Compound  Symmetry  Case  Method  Bulk modulus [GPa]  measured
PtCoB₂  #119  -  PET-OMat-S (machine-learned potential)  280  -
CaCdI₄  #10  -  PBE+D4  16  -
Na₂Cu₂WO₆  #12  -  PET-OMat-S (machine-learned potential)  65  -
magnesium silicon nitride  #156  -  PET-OMat-S+D3(BJ) (machine-learned potential)  157  MgSiN2 (Pna21): bulk modulus = 184 GPa (powder)
In2GaAlO6  P-6m2  -  GGA-PBE  175  -
Cd₂ZnTe₃  #119  -  GGA-PBE  38  -
wurtzite CdTe  P63mc  -  Stillinger-Weber (force field)  43  CdTe (zincblende, F-43m): bulk modulus = 42 GPa (powder, high-pressure XRD)
ordered Sn₀.₅Ge₀.₅S  #8  -  GGA-PBE  35  -
CsAu₃Se₂  #164  with the lattice vectors of CsAu₃S₂  GGA-PBEsol  17  -
L12 Pd₃Fe  -  -  GGA-PBEsol  200  bulk modulus = 188 GPa (atomically ordered cubic (Cu3Au type), single crystal, high-pressure single-crystal neutron diffraction)
niobium phosphide  #109  -  GGA-PBE  189  bulk modulus = 207 GPa (synchrotron XRD in a diamond anvil cell)
sodium gallate  #33  -  SevenNet-0+D3(BJ) (machine-learned potential)  75  -
InGaAlP₃  #156  with the lattice vectors of InGaAlAs₃  PET-OMat-S (machine-learned potential)  38  -
Ag₃Ni  #221  -  GGA-PBE  113  -
TaW  Cmmm  -  GGA-PBE  245  -
Fe₇Ni  #187  -  MEAM (force field)  175  -
bct silicon  #139  -  r2SCAN meta-GGA  88  Si (diamond, Fd-3m): bulk modulus = 99 GPa
Cr₃PO₇  #160  -  PET-OMat-S (machine-learned potential)  143  -
hcp nickel  #194  -  EAM (force field)  176  Ni (fcc, Fm-3m): bulk modulus = 177.3 GPa
CdI2-type zirconium diselenide  -  with the lattice vectors of SnSe₂  SevenNet-l3i5+D3(BJ) (machine-learned potential)  26  -
WAlN₂  #194  -  PET-MAD-S 1.6 (machine-learned potential)  321  -
KAuSeO₆  #149  -  SevenNet-0 (machine-learned potential)  52  -
LaAg  Pm-3m  -  GGA-PBE  51  bulk modulus = 48.9 GPa (270 K, from measured elastic constants)
Fe₂Co₃Ni₃  #47  -  SevenNet-0 (machine-learned potential)  155  -